Lattice constant c: theory against experiment

### CeRuAsO (P4/nmm)
| source | value | notes |
|---|---|---|
| PBEsol | 7.912 Å | calculated |
| lab | 8.38 Å | - |

### PrCu2Ge2 (I4/mmm)
| source | value | notes |
|---|---|---|
| PBEsol | 10.16 Å | calculated |
| lab | 10.206 Å | CeAl2Ga2 type |

### V2CAs MAX phase
| source | value | notes |
|---|---|---|
| LDA | 11.19 Å | calculated |
| r²SCAN | 11.25 Å | calculated |
| PBE | 11.4 Å | calculated |
| lab | 11.3 Å | MAX phase |

### LaRh2Ga2 (P4/nmm)
| source | value | notes |
|---|---|---|
| r²SCAN | 10.02 Å | calculated |
| lab | 9.917 Å | powder XRD |

### C14 Laves phase LuOs2
| source | value | notes |
|---|---|---|
| r²SCAN | 8.768 Å | calculated |
| PBEsol | 8.683 Å | calculated |
| lab | 8.661 Å | C14 |
| lab | 8.661 Å | hexagonal Laves C14, MgZn2-type, 300 K, powder XRD |
| lab | 8.666 Å | MgZn2 type (C14) |

### hexagonal antiperovskite LiBa3N
| source | value | notes |
|---|---|---|
| r²SCAN | 6.872 Å | calculated |
| PBEsol | 6.782 Å | calculated |
| lab | 6.922 Å | powder X-ray diffraction |

### CaCrF6 (R-3)
| source | value | notes |
|---|---|---|
| r²SCAN | 14.23 Å | calculated |
| PBEsol | 14.06 Å | calculated |
| lab | 14.153 Å | diffraction |

### Rb2SrCr2O8 (R-3m)
| source | value | notes |
|---|---|---|
| HSE06 | 22.01 Å | calculated |
| lab | 21.854 Å | 298 K, powder X-ray diffraction |

### UAsTe (I4/mmm)
| source | value | notes |
|---|---|---|
| PBEsol | 16.81 Å | calculated |
| lab | 17.27 Å | UGeTe type, X-ray diffraction |
| lab | 17.256 Å | diffraction |
| lab | 17.254 Å | - |

### CsOsF6 (R-3)
| source | value | notes |
|---|---|---|
| HSE06 | 8.267 Å | calculated |
| lab | 8.12 Å | powder XRD |

### RbLiCrO4 (P31c)
| source | value | notes |
|---|---|---|
| HSE06 | 9.204 Å | calculated |
| r²SCAN | 9.182 Å | calculated |
| lab | 9.175 Å | single crystal, 293 K, single-crystal X-ray diffraction |

### Y3CuGeSe7 (P63)
| source | value | notes |
|---|---|---|
| HSE06 | 6.115 Å | calculated |
| r²SCAN | 6.177 Å | calculated |
| lab | 6.057 Å | hexagonal |